DFT results

hexagonal Ba₂SrI₆ (P-62m, No. 189), -0.8% uniaxial strain along [11-20] by HSE → theoretical minimum direct band gap 3.821 eV, elastic strain energy 0.183 meV/atom, uniaxial normal stress (compression negative) -0.178 GPa
cubic LiVRuSi (F-43m, No. 216), on the lattice of LiTaRuSi by r2SCAN0 → theoretical minimum direct band gap 2.180 eV
monoclinic Ga₅P₃As₂ (C2, No. 5), +1.12% shear strain between [010] and [001] by HSE → theoretical minimum direct band gap 2.105 eV, elastic strain energy 0.568 meV/atom, tangential stress 0.749 GPa [measured: GaP0.6As0.4 (alloy, F-43m): smallest direct gap = 2.16 eV (polycrystal, 1e+17 carriers per cm³, 300 K, electroreflectance)]
SrBi2TiO6 (R3), at 3 GPa by SG4 → theoretical minimum direct band gap 2.942 eV
C2N2Te3 (Pnma), +2.4% biaxial strain in the (100) plane by r2SCAN+D3(BJ) → theoretical minimum direct band gap 1.780 eV
tetragonal Sr₅Se₄Te (I4/m, No. 87) by revPBE0 → theoretical minimum direct band gap 4.027 eV
AlB2N2P (P3m1) by GGA-PBEsol → theoretical minimum direct band gap 1.121 eV
monoclinic C₇H₃BrN₄ (P2₁, No. 4), at 1.5 GPa by DFT-LDA → theoretical minimum direct band gap 2.845 eV
C14H14N4O6 (P-1) by DFT-LDA → theoretical minimum direct band gap 1.917 eV
UCdO4 (R-3m), +4.5% biaxial strain in the (0001) plane, other dimensions held by mBEEF → theoretical minimum direct band gap 2.199 eV
monoclinic C₈H₁₀ (P2₁/c, No. 14) by DSH → theoretical minimum direct band gap 7.134 eV
tetragonal K₃Na₂AuO₂Te (P-4m2, No. 115), +2% biaxial strain in the (001) plane, other dimensions held by HSE → theoretical minimum direct band gap 2.846 eV, hole conductivity effective mass (directional harmonic mean) 1.217 m0, elastic strain energy 3.781 meV/atom, mean in-plane stress (negative in compression) 1.063 GPa
tetragonal RbCdCl₂Br (P4/mmm, No. 123) by HSE → theoretical minimum direct band gap 3.239 eV, hole conductivity effective mass (directional harmonic mean) 0.546 m0
trigonal In₂Al₄P₅Sb (P3m1, No. 156), +0.5% biaxial strain in the (10-10) plane by N12-SX → theoretical minimum direct band gap 1.424 eV
B1 YN, +1% uniaxial strain along [001] by HLE17 → theoretical minimum direct band gap 1.164 eV [measured: unstrained YN (Fm-3m): smallest direct gap = 1.45 eV (powder, optical absorption edge)]
hexagonal Cd₆Se₅S (P-62m, No. 189) by r²SCAN → theoretical minimum direct band gap 0.632 eV